Simulation summary

We ran r2SCAN+rVV10 on Al5As4P [I-4] and found that its enthalpy of formation is -0.63 eV atom⁻¹.
We ran DFT-PBEsol on trigonal GaZnMn6Nb4 [#164] and found that its enthalpy of formation is -0.15 eV atom⁻¹.
When tetragonal Sn2HfO6 [#139] is calculated with r2SCAN+rVV10, the enthalpy of formation is -2.37 eV atom⁻¹.
When SnBi2 [R-3m] is calculated with r2SCAN+rVV10, the enthalpy of formation is 0.04 eV atom⁻¹.
When tetragonal ZnAg2Sb [#129] is calculated with r2SCAN+rVV10, the enthalpy of formation is 0.00 eV atom⁻¹.
When orthorhombic Hf7Si [#69] is calculated with DFT-r2SCAN, the enthalpy of formation is -0.25 eV atom⁻¹.
When triclinic Ga2O5Se [#2] is calculated with r2SCAN+rVV10, the enthalpy of formation is -1.59 eV atom⁻¹.
When tetragonal Nb6BaK5O18 [#123] is calculated with DFT-r2SCAN, the enthalpy of formation is -2.85 eV atom⁻¹.
We ran r2SCAN+rVV10 on trigonal ZrRhCoTe6 [#163] and found that its enthalpy of formation is -0.46 eV atom⁻¹.
We ran DFT-r2SCAN on tetragonal SrNaAs [#129] and found that its enthalpy of formation is -1.04 eV atom⁻¹.
When SrMnSi2O6 [I4/m] is calculated with r2SCAN+U, the enthalpy of formation is -2.95 eV atom⁻¹.
When monoclinic Nb5FeO14 [#12] is calculated with DFT-r2SCAN, the enthalpy of formation is -2.69 eV atom⁻¹.
We ran DFT-r2SCAN on rhombohedral TaCO4 [#148] and found that its enthalpy of formation is -2.27 eV atom⁻¹.
We ran DFT-r2SCAN on CuPtSc2O6 [C2/m] and found that its enthalpy of formation is -2.27 eV atom⁻¹.
When Ba2Fe3O7 [I-4] is calculated with DFT-r2SCAN, the enthalpy of formation is -2.09 eV atom⁻¹.
When orthorhombic Ga2ScN3 [#31] is calculated with DFT-r2SCAN, the enthalpy of formation is -1.09 eV atom⁻¹.
When rhombohedral TiIn2CaO6 [#146] is calculated with DFT-r2SCAN, the enthalpy of formation is -2.60 eV atom⁻¹.
Measurements on CaSeO4 (phase not stated) find a formation enthalpy of -265.25 kcal/mol (298 K). We ran DFT-r2SCAN on orthorhombic CaSeO4 (calcium selenate) [#64] and found that its enthalpy of formation is -1.81 eV atom⁻¹.
When monoclinic Ga5Si [#15] is calculated with DFT-r2SCAN, the enthalpy of formation is 0.19 eV atom⁻¹.
We ran DFT-r2SCAN on tetragonal AlZnFe2 [#139] and found that its enthalpy of formation is -0.14 eV atom⁻¹.
We ran r2SCAN+U on monoclinic RuTi2O6 [#14] and found that its enthalpy of formation is -2.54 eV atom⁻¹.
When triclinic RuCu3O4 [#2] is calculated with DFT-r2SCAN, the enthalpy of formation is -0.81 eV atom⁻¹.
When chalcopyrite lithium aluminum ditelluride is calculated with r2SCAN+rVV10, the enthalpy of formation is -0.83 eV atom⁻¹.
When tetragonal TcW4 [#87] is calculated with DFT-r2SCAN, the enthalpy of formation is 0.03 eV atom⁻¹.
As measured, MoSe2 (P63/mmc) has a formation enthalpy of -234.2 kJ/mol, or -0.8091 eV/atom (powder, 298.15 K, fluorine-combustion calorimetry). We ran r2SCAN+rVV10 on 2H-molybdenum(IV) selenide and found that its enthalpy of formation is -0.76 eV atom⁻¹.
We ran DFT-r2SCAN on monoclinic IrCuO3 [#4] and found that its enthalpy of formation is -0.84 eV atom⁻¹.
When cubic RhFe2Ta [#216] is calculated with DFT-r2SCAN, the enthalpy of formation is -0.16 eV atom⁻¹.
We ran r2SCAN+D4 on SiF4 [I-43m] and found that its enthalpy of formation is -3.40 eV atom⁻¹.
In the lab, GaPO4 (trigonal, P3121) shows a formation enthalpy of -1413 kJ/mol. We ran DFT-r2SCAN on orthorhombic GaPO4 (gallium(III) phosphate) [#65] and found that its enthalpy of formation is -1.96 eV atom⁻¹.
When rhombohedral Mn4Si3 [#148] is calculated with DFT-r2SCAN, the enthalpy of formation is -0.28 eV atom⁻¹.
We ran r2SCAN+rVV10 on trigonal Ga3S4 [#156] (non-spin-polarized) and found that its enthalpy of formation is -0.76 eV atom⁻¹.
We ran DFT-r2SCAN on triclinic AgRu2Ge [#1] and found that its enthalpy of formation is -0.07 eV atom⁻¹.